Calculated properties

1. D03 FeCo$_{3}$: PBEsol electron-phonon resistivity at 300 K along the direction of highest conductivity 3.66 μΩ cm, average transport spin polarization P (phonon scattering only) 91 %, unsigned mean current spin polarisation with phonon scattering alone 91 %, phonon-limited current spin polarization P, maximized over direction 91 %
2. CuPd4O5 (Ama2): r²SCAN+U lowest energy among non-FM spin configurations, referenced to FM -6 meV per magnetic atom
3. Hf$_{2}$CSe MAX phase: r2SCAN RMS Fermi velocity v$_{F}$,rms 6.46 10⁵ m/s, a-axis plasma frequency 3.46 eV, plasma energy along the b direction 3.46 eV, ω$_{p}$ (E ∥ c) 2.65 eV
4. Sc₂NaO₃ (P-3m1, No. 164), spin-orbit: if heavy: isotropic Eliashberg theory in r²SCAN isotropic Migdal–Eliashberg critical temperature 12.5 K
5. cubic Hf$_{3}$As$_{4}$ (#220): HSE06 formation energy from the elements -0.92 eV atom⁻¹
6. tetragonal Mg$_{30}$NiCrO$_{32}$ (#123): r²SCAN+U B$_{0}$ 166 GPa
7. triclinic Mg$_{2}$Zn$_{5}$Al$_{2}$O$_{14}$H$_{14}$Br$_{4}$Cl$_{2}$F$_{4}$ (#1): HSE06 calculated E$_{gap}$ 3.33 eV
8. hexagonal K$_{3}$PtIn (#187): r2SCAN shear modulus 3 GPa, Young's modulus E 8 GPa
9. LaZnAlP2O (Pmn21): HSE06 maximum directional lattice thermal conductivity κ$_{lat}$ at T = 300 K (BTE with HSE06 force constants) 5.03 W/m-K
10. Y2Sc2Te2Se3S2 (P-1): r²SCANh cell volume per atom 26.1 Å^3/atom
11. monoclinic Rb$_{3}$ScTe$_{3}$ (#12): r2SCAN formation energy from the elements -1.37 eV atom⁻¹
12. orthorhombic CaNiGa$_{2}$ (#63): r²SCAN+rVV10 formation energy from the elements -0.53 eV atom⁻¹
13. HfTaPt4 (Amm2), (001) surface: r2SCAN γ$_{surf}$ 1.79 J/m^2
14. orthorhombic MnPd$_{2}$ (#62): r2SCAN shear modulus 61 GPa, Young's modulus E 161 GPa
15. Sn4AsSe3 (R-3m): PBEsol total magnetic moment per atom 0.00 μB per atom
16. monoclinic CaTi$_{3}$O$_{7}$ (#15): r²SCANh calculated minimum direct energy gap 3.94 eV, calculated density 4.07 g/cc, formation energy ΔE$_{cp}$ relative to the most competing phases 29 meV per atom
17. triclinic (PH$_{4}$)Cl·3HF (#1): r²SCAN+rVV10 formation energy from the elements -0.98 eV atom⁻¹
18. rhombohedral Tl$_{3}$TaS$_{2}$ (#160): r²SCAN+rVV10, from the optical spectrum free-carrier plasma energy 5.63 eV
19. trigonal Ni$_{11}$GaGe$_{6}$O$_{24}$ (#164), double counting: following, bands: r2scan, kelvin: 600, wavelength: 5000: r²SCAN+DMFT at 600 K with no U on the anions, paramagnetic DMFT energy of the lowest plasmon for the most conductive or the average polarisation 1.08 eV
20. triclinic Cs$_{16}$NaLi$_{7}$Ta$_{8}$O$_{32}$ (#1): r²SCANh formation energy from the elements -2.48 eV atom⁻¹
21. rhombohedral MgSn$_{6}$Ge$_{7}$Te$_{14}$ (#146): r²SCAN+rVV10 static ε$_{r}$ 351.0
22. rhombohedral Cr$_{2}$O$_{3}$ (chromium(III) oxide) (#167): HSE06 calculated minimum direct energy gap 4.56 eV [experimental value: Cr2O3 (corundum, R-3c): smallest direct gap 3.2 eV (film, 300 K, UV-Vis-IR absorption)]
23. trigonal SiF (silicon monofluoride) (#164): r²SCAN+rVV10 formation energy from the elements -1.79 eV atom⁻¹
24. monoclinic CaDyTiTaO$_{4}$N$_{2}$ (#7): Meep, on r²SCAN with the gap of HSE06 polarization extinction ratio (PER) of the wire grid at 193 nm 46.9 dB, optical transmission through the wire-grid polarizer (WGP) at 193 nm 27 %
25. trigonal TiSi$_{15}$C$_{16}$ (#156): HSE06 total magnetic moment per atom 0.00 μB per atom
26. rhombohedral BiNiO$_{3}$ (bismuth nickelate) (#146): r²SCAN+U B$_{0}$ 137 GPa
27. (103)-oriented monoclinic Gd$_{2}$Fe$_{3}$Ni$_{7}$ surface (#12): r2SCAN γ$_{surf}$ 1.98 J/m^2
28. downeyite (selenium(IV) oxide): Boltzmann equation in r²SCAN+rVV10 off-diagonal share of the lattice thermal conductivity at 300 K from r2SCAN Boltzmann transport 13.25 %, ratio of κ$_{L}$ in the most conductive direction to that in the least conductive at 300 K (Boltzmann transport, r²SCAN) 2.88, smallest principal value of the lattice thermal conductivity tensor at 300 K from the Boltzmann transport equation with r²SCAN 1.45 W/m-K, r2SCAN Boltzmann-equation mean phonon linewidth relative to frequency at 300 K 3.14 %, direction-averaged lattice thermal conductivity κ$_{L}$ at 300 K from dispersion-corrected r2SCAN 2.4 W/m-K
29. orthorhombic HgCdAsBr (#51): HSE06 calculated E$_{gap}$ 2.01 eV
30. (001)-oriented tetragonal ZrTl$_{3}$ surface (#139): r²SCAN+rVV10 WF 4.09 eV
31. tetragonal Y$_{5}$SbTe$_{4}$ (#139): r2SCAN cell volume per atom 29.4 Å^3/atom
32. Cs8Rb9O4 (P-3), wavelength: 633, thickness: 10: r²SCAN, from the optical spectrum free-carrier plasma energy 2.55 eV